Calculated properties

Q: What does GGA-PBEsol give for Al1 Au1 Sr2 in R3m, no. 160?
A: The computed energy band gap is 0.0 eV.

Task: estimate the r²SCAN+SOC result for the (010) facet of Ca3 Pt4 Si2 in C2/m, no. 12 (6.4 Å thick film).
Answer: computed energy band gap 0.0 eV

Measurements on O3 Pb1 Sn1 (Fd-3m) find a band gap of 2.8 eV (powder, UV-vis diffuse reflectance).
Q: What does DD-r²SCANH give for O3 Pb1 Sn1 in I4/mcm, no. 140?
A: The computed energy band gap is 3.5 eV.

Task: estimate the mBEEF result for the (100) facet of Cu1 Ga1 O4 Sn2 in C2/m, no. 12 (11.3 Å thick film).
Answer: computed energy band gap 1.5 eV

Q: What does r²SCAN give for ordered Cs$_{2.5}$K$_{0.5}$H$_2$F in C2/m, no. 12?
A: The computed energy band gap is 3.2 eV.

Q: What does HSE06 give for the (100) facet of Br1 F2 K3 in Immm, no. 71 (8.5 Å thick film)?
A: The computed energy band gap is 4.8 eV.

Q: What does r²SCAN give for Br2 Hf1 I4 Tl2 in C2/m, no. 12?
A: The computed energy band gap is 2.4 eV.

Q: What does HSE06 give for Cl4 Cs1 I2 K1 Te1 in I$\bar{4}$m2, no. 119?
A: The computed energy band gap is 2.2 eV.